Simulation summary

Q: What does PW91 give for wurtzite copper(I) chloride (-2% uniaxial strain along [1-100])?
A: The mean atomic volume is 19.8 Å3/atom.
Experimentally, unstrained CuCl (P63mc) has a volume of 21.25 Å³/atom (diffraction).

Q: What does vdW-DF2 give for orthorhombic HfZr$_2$TiN$_4$ (Imm2) (remark: doubtful: it includes the strain energy of another functional's geometry)?
A: The heat of formation is -1.80 eV/atom.

Task: estimate the GGA-PBEsol result for trigonal Sn$_3$S$_2$Se (P-3m1).
Answer: density 5.632 g cm⁻³, mean nearest-neighbor separation 2.892 Å, cell length a 4.111 Å, cell parameter along the c axis 10.05 Å and average distance from the Sn site to its 6 nearest neighbors 2.906 Å

Task: estimate the GGA-PBEsol result for monoclinic TiMoSi$_4$ (P2$_1$/m).
Answer: density of states N(E) averaged over approximately E$_F$ ± 0.4 eV 0.455 states/eV per atom

Task: estimate the GGA-PBEsol result for Cd2HgSeTe2 (I-4m2).
Answer: min. optical phonon freq. at Γ (imag. as negative) 24.64 1/cm

Task: estimate the r²SCAN+rVV10 result for D022 titanium trialuminide (I4/mmm).
Answer: mean atomic volume 15.6 Å3/atom

Task: estimate the WC result for a sheet of BiSb5Te9 (+0.5% uniaxial strain along a shortest lattice vector).
Answer: orientationally averaged effective hole mass (harmonic average) 0.682 m_0

Task: estimate the GGA-PBE result for gamma′-Fe$_4$C (+1% biaxial strain in the (001) plane).
Answer: density 7.272 g cm⁻³, mean nearest-neighbor separation 2.037 Å, d$_{min}$(Fe–first shell) 1.863 Å, longest Fe–X distance (X = first-shell neighbor) 2.685 Å and strain perpendicular to the (001) plane -0.884 %

Q: What does SevenNet-0 (machine-learned potential) give for rhombohedral In$_2$CS (R3m) (remark: without LO-TO splitting)?
A: The highest optical phonon frequency at Γ is 580 1/cm.

Q: What does HSE06@PBE give for monoclinic Ga$_2$Al$_2$GeO$_8$ (C2/m) (-0.5% uniaxial strain along [010])?
A: The calculated minimum direct band gap is 4.946 eV.

Task: estimate the SevenNet-l3i5 (machine-learned potential) result for trigonal Co$_3$Pd$_5$Ni$_2$ (P3m1) (+1.5% uniaxial strain along [11-20]).
Answer: strain energy 1.398 meV/atom and uniaxial stress (+ tensile, − compressive) 2.131 GPa

Q: What does PBE+U give for Tl2FeGaF7 (Imma)?
A: The cell length a is 7.767 Å, the lattice constant b is 11.17 Å and the cell parameter along the c axis is 8.368 Å.

Task: estimate the HSE result for CdCl2-type cobalt chloride (-1.6% uniaxial strain along [11-20]).
Answer: largest local magnetic moment (spin contribution) 2.685 μB
As measured, unstrained CoCl2 (rhombohedral, R-3m) has an ordered moment of 3.1 μB (for Co, neutron diffraction).

Q: What does PBE+D3(BJ) give for monoclinic ZrPtS$_4$ (P2/m) (on the lattice of TiPtS4) (remark: without LO-TO splitting)?
A: The highest optical phonon frequency at Γ is 365 1/cm.

Q: What does GGA-PBE give for a sheet of Bi2Te2S (+3.6% uniaxial strain along a shortest lattice vector, other dimensions held)?
A: The EA is 4.83 eV.

Q: What does LDA give for V2Mo2O11 (R-3m) (remark: doubtful: it includes the strain energy of another functional's geometry)?
A: The heat of formation is -2.32 eV/atom.